First-principles data

Ni3Ta in Fmmm, no. 69 was studied in r²SCAN, where its volume equals 12.0 Å³/atom. In the lab, Ni3Ta (Pmmn) shows a volume of 12.34 Å³/atom (diffraction). Within optB88-vdW, ZnFe2CrN in P4/mmm, no. 123 is found to have a volume of 11.0 Å³/atom. BiBa2SbO6 in R-3, no. 148 (at 2 GPa) was studied in r2SCAN+SOC, where its volume equals 15.5 Å³/atom. Experimentally, BiBa2SbO6 (R-3) at ambient pressure has a volume of 15.66 Å³/atom (diffraction). ZnAg3Sc2Mg2 in P-4m2, no. 115 was studied in PBEsol, where its volume equals 18.1 Å³/atom. Within HSE06, In2BiO2 in Fmmm is found to have a volume of 19.0 Å³/atom. CaLaTi2O6 in R32 was studied in HSE06, where its volume equals 11.6 Å³/atom. Co8Mo in I4/mmm, no. 139 was studied in HSE06, where its volume equals 12.3 Å³/atom. GaTi6Sb in Pm-3, no. 200 was studied in mBEEF, where its volume equals 16.8 Å³/atom. Within r²SCAN, GaAl4N5 in Imm2 (-0.5% uniaxial strain along [100]) is found to have a volume of 10.6 Å³/atom. Within PET-MAD-S 1.6 (machine-learned potential), AlGa3N2As2 in Cm, no. 8 is found to have a volume of 16.4 Å³/atom. Within r²SCAN, FeCo2Pd in P4mm (remark: doubtful: it relaxed to a cell whose proportions differ from the given one's by over 8%) is found to have a volume of 12.3 Å³/atom. Within OFR2, Al3AsSb2 in P-3m1, no. 164 is found to have a volume of 21.4 Å³/atom.